DFT results

We ran r2SCAN+U, of the electrons alone, at long wavelengths on rhombohedral WMoO6 in R-3, #148 and found that its birefringence is 0.077 and its refractive index is 2.980.
When orthorhombic Sc2TiO5 in Cmcm, #63 is calculated with TASK, the calculated band gap is 4.01 eV.
We ran r²SCAN on hexagonal PtTi4N3 in P63/mmc, #194 and found that its bulk modulus is 258 GPa.
We ran r²SCAN on tetragonal KBa4Bi3O in I4/mcm, #140 and found that its volume is 38.4 Å³ per atom. As measured, it has a volume of 37.22 Å³/atom (293 K, diffraction).
When Pb5SeS4 in I4/m is calculated with r²SCAN, the bulk modulus is 56 GPa.
When monoclinic Hg2Ta3Se6 in Pc, #7 is calculated with r2SCAN+rVV10 (remark: the magnetic order is undecided), the largest atomic moment is 0.34 μB, the magnetisation is 0.09 T, the size of the spin polarisation at Fermi level is 42 % and the lead of parallel spins over the best other order is 2 meV per magnetic atom.
When orthorhombic Mg2ZnAs2 in Fdd2, #43 is calculated with DD-r2SCANH with spin-orbit coupling, the excess of the least direct gap over the band gap by DD-r2SCANH is 0.00 eV.
When the (110) face of beta-AlF3 is calculated with r²SCAN, the ionization potential is 10.54 eV.
When tetragonal Ta2Se in P4/nmm, #129 is calculated with r²SCAN, the density is 12.50 g/cm³, the energy above competing phases is 6 meV/atom, the cohesive energy is 6.67 eV/atom and the states at Fermi level is 0.68 per eV per atom.
When CsRu(CN)3 in R3m is calculated with r²SCAN, the electronic permittivity by r2SCAN is 3.93.
We ran HSE on LaN in R3m and found that its calculated band gap is 1.66 eV.
We ran anisotropic Eliashberg theory in r2SCAN on primitive tetragonal YRh4B4 (spin-orbit: if heavy) and found that its superconducting temperature by anisotropic Eliashberg theory in r2SCAN, with any correction for spin-orbit coupling is 13.7 K.
When BiTe2 in C2/m is calculated with r2SCAN+rVV10, the volume is 33.2 Å³ per atom.
When trigonal MgBe2As2 in P-3m1, #164 is calculated with HSEsol, the calculated least direct gap is 3.21 eV, the calculated band gap with spin-orbit coupling is 0.82 eV, the density is 4.10 g/cm³ and the energy above competing phases is -59 meV/atom.
We ran r²SCAN on orthorhombic LiCa3Al6O12 in Cmm2, #35 and found that its formation energy is -3.12 eV per atom.
When ScNb4C4H in I4/m (spin-orbit: if heavy) is calculated with r²SCAN, the logarithmic mean energy of the phonons that couple in r2SCAN, with any correction for spin-orbit coupling is 31.4 meV, the London penetration depth without defects in r2SCAN, with any correction for spin-orbit coupling is 60 nm, the coherence length without defects in r2SCAN, with any correction for spin-orbit coupling is 26 nm, the spread of the superconducting gap over the Fermi surface in r2SCAN, with any correction for spin-orbit coupling is 38 % and the product of λ and the phonons' mean square energy in r2SCAN, with any correction for spin-orbit coupling is 1624 meV².
When tetragonal Na2CaAu2 in P42/mnm, #136 is calculated with r²SCAN, the phonon-limited resistivity at 300 K along the best direction in r2SCAN is 27.53 μΩ cm, the ratio of the highest to the lowest resistivity by direction in r2SCAN is 1.08, the phonon-limited resistivity at 77 K by Ziman's formula in r2SCAN is 6.38 μΩ cm, the rise of the phonon-limited resistivity with temperature at 300 K in r2SCAN is 0.342 % per K, the Drude lifetime of the electrons at 300 K in r2SCAN is 19.3 fs and the plasma energy in r2SCAN is 2.96 eV.
We ran LDA on the (001) face of tetragonal BaCaSn6 in P4/mmm, #123 and found that its surface energy is 0.58 J/m².
When monoclinic BaSnIr2O6 in C2/m, #12 (temperature: 300) is calculated with HSE, the lattice thermal conductivity in its best direction at 300 K by the Boltzmann equation in HSE06 is 18.31 W/(m K), the mean lattice thermal conductivity with one isotope of each element at 300 K by the Boltzmann equation in HSE06 is 12.18 W/(m K), the share of the heat-carrying phonons' scattering that is by four-phonon collisions at 300 K by the Boltzmann equation in HSE06 is 6.9 %, the free path beyond which half of the heat is carried at 300 K by the Boltzmann equation in HSE06 is 28.3 nm, the lattice thermal conductivity along a at 300 K by the Boltzmann equation in HSE06 is 18.30 W/(m K) and the lattice thermal conductivity along b at 300 K by the Boltzmann equation in HSE06 is 14.72 W/(m K).
When distorted rutile MoO2 is calculated with r²SCAN, the width of the hyperbolic range of photon energy is 0.00 eV, the chroma C* is 26, the lightness L* is 56, the redness a* is 22, the yellowness b* is 12 and the least plasma energy over polarisations is 1.80 eV.
We ran r2SCAN, for the best-conducting or the mean polarisation on monoclinic Sc4SbTeBr4 in P2/m, #10 and found that its energy of the lowest plasmon for the best-conducting or the mean polarisation is 1.67 eV.
When cubic Zn2Pt3O8 in P4332, #212 (temperature: 300) is calculated with Boltzmann equation in PET-MAD, on a structure that the potential relaxed and DFT didn't, the mean lattice thermal conductivity at 300 K by the Boltzmann equation in a learned potential is 14.47 W/(m K), the lattice thermal conductivity in its best direction at 300 K by the Boltzmann equation in a learned potential is 14.47 W/(m K), the lattice thermal conductivity in its worst direction at 300 K by the Boltzmann equation in a learned potential is 14.47 W/(m K), the ratio of the best direction's lattice thermal conductivity to the worst's at 300 K by the Boltzmann equation in a learned potential is 1.00, the mean lattice thermal conductivity with one isotope of each element at 300 K by the Boltzmann equation in a learned potential is 14.61 W/(m K) and the mean width of the phonons, as a share of their frequency, at 300 K by the Boltzmann equation in a learned potential is 0.74 %.
We ran r²SCAN on monoclinic AgGa2Ge2As5 in C2, #5 and found that its formation energy is -0.16 eV per atom.
When orthorhombic CsNaCaI3Br in Cmc21, #36 is calculated with r²SCAN, the bulk modulus is 11 GPa.
When orthorhombic YSc4O in Cmcm, #63 is calculated with r²SCAN, the volume is 21.0 Å³ per atom.
We ran GGA-PBEsol on cubic ScZr3C4 in Pm-3m, #221 and found that its phonon-limited resistivity at 300 K along the best direction is 7.28 μΩ cm, its ratio of the highest to the lowest resistivity by direction is 1.00, its phonon-limited resistivity at 77 K by Ziman's formula is 0.30 μΩ cm, its rise of the phonon-limited resistivity with temperature at 300 K is 0.520 % per K, its Drude lifetime of the electrons at 300 K is 26.6 fs and its plasma energy in PBEsol is 5.03 eV.
We ran HSE on tetragonal BaLa2Mn4As4O2 in I4/mmm, #139 and found that its calculated band gap is 1.37 eV.
When monoclinic BaWO3F2 in P21, #4 is calculated with r²SCAN (remark: without LO-TO splitting), the highest zone-center phonon frequency is 965 cm⁻¹.
We ran r²SCAN on hexagonal Rh3PbSn2 in P-62m, #189 and found that its formation energy is -0.40 eV per atom.
When monoclinic LaRh3O6 in C2/m, #12 (temperature: 300, mass of: La, mass: 227.0) is calculated with Boltzmann equation in r2SCAN, with La's mass set to 227, the share of the lattice thermal conductivity that is tunnelling between modes at 300 K by the Boltzmann equation in r2SCAN, with one element's mass changed is 1.59 %, the share of the heat-carrying phonons' scattering that is by four-phonon collisions at 300 K by the Boltzmann equation in r2SCAN, with one element's mass changed is 3.2 %, the free path beyond which half of the heat is carried at 300 K by the Boltzmann equation in r2SCAN, with one element's mass changed is 29.0 nm, the lattice thermal conductivity along a at 300 K by the Boltzmann equation in r2SCAN, with one element's mass changed is 31.23 W/(m K), the lattice thermal conductivity along b at 300 K by the Boltzmann equation in r2SCAN, with one element's mass changed is 21.91 W/(m K) and the lattice thermal conductivity along c at 300 K by the Boltzmann equation in r2SCAN, with one element's mass changed is 8.53 W/(m K).
When tetragonal ScB12 in I-42m, #121 is calculated with r²SCAN, the formation energy is -0.23 eV per atom.
We ran r²SCAN on tetragonal ZrTiIr4Zn2 in P4/mmm, #123 and found that its density is 14.52 g/cm³, its energy above competing phases is 7 meV/atom, its cohesive energy is 5.99 eV/atom and its states at Fermi level is 0.08 per eV per atom.